Simulation summary

With GFN1-xTB (tight binding), we obtain for wurtzite indium monoarsenide ((11-20) in-plane biaxial strain of -2.4%) a mean atomic volume of 27 A^3/atom. As measured, unstrained InAs (F-43m) has a volume of 27.79 Å³/atom (diffraction).
Calculations on CdMgO$_{4}$Zn$_{2}$ (space group Amm2, no. 38) with r2SCAN+D3(BJ) yield a mean atomic volume of 13 A^3/atom.
Calculations on Lu2O3 (space group R3m) with PET-OMat-S+D3(BJ) (machine-learned potential) yield a mean atomic volume of 14 A^3/atom. When Lu2O3 (I213) is measured, the volume is 13.94 Å³/atom (diffraction).
With DFT (LDA), we obtain for rock-salt YN (space group Fm-3m) (+1.6% biaxial strain in the (001) plane) a mean atomic volume of 14 A^3/atom. When unstrained YN (Fm-3m) is measured, the volume is 14.65 Å³/atom (diffraction).
With DFT-PBE, we obtain for InN$_{3}$ScY (space group P3m1, no. 156) a mean atomic volume of 13 A^3/atom.
Calculations on InN$_{2}$Sc (space group R-3m, no. 166) with PET-MAD-S 1.6 (machine-learned potential) yield a mean atomic volume of 12 A^3/atom.
Calculations on Co$_{2}$Hg$_{9}$K (space group P6/mmm, no. 191) (under uniaxial strain of -2% in the [1-100] direction) with DFT-PBE yield a mean atomic volume of 25 A^3/atom.
With DFT-PBE, we obtain for beta-AlGaO$_{3}$ ((010) in-plane biaxial strain of +1.2%) a mean atomic volume of 11 A^3/atom.
With DFT-PBEsol, we obtain for Na3BrI2 (space group P-3m1) a mean atomic volume of 31 A^3/atom.
With DFT-PBEsol, we obtain for Hf2SnO6 (space group P-3m1) (at 7.5 GPa) a mean atomic volume of 10 A^3/atom.
Calculations on GST-124 (space group R3m, no. 160) with rev-vdW-DF2 yield a mean atomic volume of 31 A^3/atom.
With DFT-PBEsol, we obtain for Ni2GeO4 (space group Fd-3m) (+1.6% biaxial strain in the (001) plane) a mean atomic volume of 10 A^3/atom.
Calculations on cubic Laves phase Co$_{2}$Nb ((110) in-plane biaxial strain of -0.75%) with PET-MAD-S 1.6 (machine-learned potential) yield a mean atomic volume of 12 A^3/atom. As measured, unstrained Co2Nb (Fd-3m) has a volume of 12.95 Å³/atom (diffraction).
Calculations on MgO$_{4}$Ti$_{2}$ (space group Fd-3m, no. 227) (at a pressure of 10 GPa) with DFT-r2SCAN yield a mean atomic volume of 10 A^3/atom.
Calculations on AlGa$_{2}$P$_{3}$ (space group P3m1, no. 156) with PW91 yield a mean atomic volume of 21 A^3/atom.
Calculations on AuSn (space group P3m1, no. 156) with PET-OMAD-S (machine-learned potential) yield a mean atomic volume of 24 A^3/atom. As measured, AuSn (P63/mmc) has a volume of 22.35 Å³/atom (diffraction).
Calculations on Na$_{3}$NbO$_{8}$ (space group I-42m, no. 121) ((001) in-plane biaxial strain of -2%) with DFT-PBE yield a mean atomic volume of 13 A^3/atom.
With DFT-PBEsol, we obtain for Cs2PtBr6 (space group Fm-3m) a mean atomic volume of 32 A^3/atom.
With DFT-PBE, we obtain for CuPt-ordered AsGa$_{2}$P a mean atomic volume of 22 A^3/atom.
With DFT-PBEsol, we obtain for Si$_{3}$Sn (space group Fmm2, no. 42) a mean atomic volume of 25 A^3/atom.
Calculations on InAuSr4N2 (space group Amm2, orthorhombic) (under uniaxial strain of +2.4% in the [100] direction) with DFT-PBE yield a mean atomic volume of 26 A^3/atom.
With PET-OMat-S (machine-learned potential), we obtain for Fe5SnN6 (space group C2/m) a mean atomic volume of 9 A^3/atom.
Calculations on Be$_{12}$Pt (space group I4/mmm, no. 139) (under uniaxial strain of +2.25% in the [001] direction) with CHGNet 0.3.0 (machine-learned potential) yield a mean atomic volume of 8 A^3/atom.
With DFT (LDA), we obtain for HgS$_{2}$Zn (space group R-3m, no. 166) a mean atomic volume of 18 A^3/atom.
With DFT-PBEsol, we obtain for AlN$_{5}$Sc$_{4}$ (space group C2/m, no. 12) a mean atomic volume of 11 A^3/atom.
Calculations on CeMg (space group Pm-3m, no. 221) with DFT-PBEsol yield a mean atomic volume of 27 A^3/atom. When it is measured, the volume is 29.61 Å³/atom (diffraction).
Calculations on 15R-zinc monosulfide with Stillinger-Weber (force field) yield a mean atomic volume of 20 A^3/atom. Experiment gives it a volume of 19.85 Å³/atom (15-layer polytype, diffraction).
With DFT-PBEsol, we obtain for Ta2NbVC3 (space group R3m) a mean atomic volume of 12 A^3/atom.
With DFT-PBE, we obtain for FeMnNi$_{6}$ (space group P4/mmm, no. 123) ((110) in-plane biaxial strain of +2.4%) a mean atomic volume of 12 A^3/atom.
Calculations on CoRuSi$_{4}$ (space group R-3m, no. 166) with DFT (LDA) yield a mean atomic volume of 13 A^3/atom.
Calculations on H$_{2}$InKO$_{2}$ (space group Amm2, no. 38) (at a pressure of 6 GPa) with PET-OMat-S (machine-learned potential) yield a mean atomic volume of 13 A^3/atom.
With MACE-MPA-0 (machine-learned potential), we obtain for PdPt (space group Imm2, no. 44) a mean atomic volume of 15 A^3/atom.